Simulation summary

r2SCAN+rVV10 predicts that CsRhTe2 (space group R-3m) has an E_form of -0.7 eV atom⁻¹.
r²SCAN gives RaCe2EuO6 (space group Pmc21, No. 26) an E_form of -3.4 eV atom⁻¹.
r²SCAN predicts that Hf3Fe4Ge4 (space group Immm) has an E_form of -0.4 eV atom⁻¹.
r2SCAN+rVV10 predicts that C18H24N4O8S2 (space group P-1, No. 2) has an E_form of -0.4 eV atom⁻¹.
r²SCAN gives Cu3Au (space group Pmmn, No. 59) an E_form of 0.0 eV atom⁻¹. Experimentally, Cu3Au (Pm-3m) has a formation enthalpy of -29 kJ/mol (320 K).
r2SCAN+U gives NaMn3(HPO4)2(PO4) (space group C2/c) an E_form of -2.3 eV atom⁻¹.
r2SCAN+rVV10 gives Cs2NaPbBr5 (space group Cmc21) an E_form of -1.6 eV atom⁻¹.
r2SCAN+U predicts that SrNiCoF6 (space group P-31c) has an E_form of -3.0 eV atom⁻¹.
r2SCAN+rVV10 gives Rb2AgSbCl6 (space group P21/c, No. 14) an E_form of -1.5 eV atom⁻¹.
r2SCAN+U gives Cs2BaNpF8 (space group I-4m2, No. 119) an E_form of -3.7 eV atom⁻¹.
r2SCAN+rVV10 predicts that Cs2TcICl5 (space group I4mm, No. 107) has an E_form of -1.6 eV atom⁻¹.
r²SCAN predicts that V2Pd8Ga (space group C2/m) has an E_form of -0.3 eV atom⁻¹.
r²SCAN predicts that CuZn2(PO4)2 (space group P-1, No. 2) has an E_form of -2.0 eV atom⁻¹.
r²SCAN gives Ba2Ca(PO4)2 (space group C2/m, No. 12) an E_form of -3.1 eV atom⁻¹.
r2SCAN+rVV10 gives C16H15NOS (space group P1, No. 1) an E_form of 0.0 eV atom⁻¹.
r2SCAN+rVV10 gives Ba6AsSe3S2 (space group C2/m) an E_form of -2.2 eV atom⁻¹.
r²SCAN gives CsBa2PuO5 (space group Immm, No. 71) an E_form of -2.9 eV atom⁻¹.
r²SCAN gives HoAgPb (space group P63mc) an E_form of -0.5 eV atom⁻¹.
r2SCAN+rVV10 predicts that C6H9AsO6 (space group R3c) has an E_form of -0.7 eV atom⁻¹.
r²SCAN predicts that Ti8Co3Ag (space group P4/mmm) has an E_form of -0.2 eV atom⁻¹.
r²SCAN predicts that CeTaN2S (space group P4mm, No. 99) has an E_form of -1.7 eV atom⁻¹.
r2SCAN+U+rVV10 predicts that Ag2MnI4 (space group P-42m, No. 111) has an E_form of -0.5 eV atom⁻¹.
r²SCAN gives SrMg5Ag2 (space group Immm, No. 71) an E_form of -0.2 eV atom⁻¹.
r2SCAN+rVV10 gives K4Y3NpSe8 (space group R-3m, No. 166) an E_form of -2.0 eV atom⁻¹.
r2SCAN+rVV10 gives Ag2TiTe3 (space group C2/m, No. 12) an E_form of -0.4 eV atom⁻¹.
r2SCAN+rVV10 gives KTl2Cl3 (space group Immm, No. 71) an E_form of -1.5 eV atom⁻¹.
r²SCAN predicts that Y2Pt4InSn3 (space group P-4m2, No. 115) has an E_form of -0.8 eV atom⁻¹.
r²SCAN predicts that Tm9Fe10Ge10 (space group Immm, No. 71) has an E_form of -0.6 eV atom⁻¹.
r²SCAN gives PrNi5 (space group P6/mmm) an E_form of -0.2 eV atom⁻¹. When it is measured, the formation enthalpy is -160.6 kJ/mol (CaCu5 type).
r²SCAN gives Ag7ScF12 (space group R-3) an E_form of -1.8 eV atom⁻¹.
r²SCAN predicts that La3Co3Cu (space group Cmcm, No. 63) has an E_form of 0.0 eV atom⁻¹.
r²SCAN predicts that W2Fe21B6 (space group Fm-3m, No. 225) has an E_form of -0.1 eV atom⁻¹.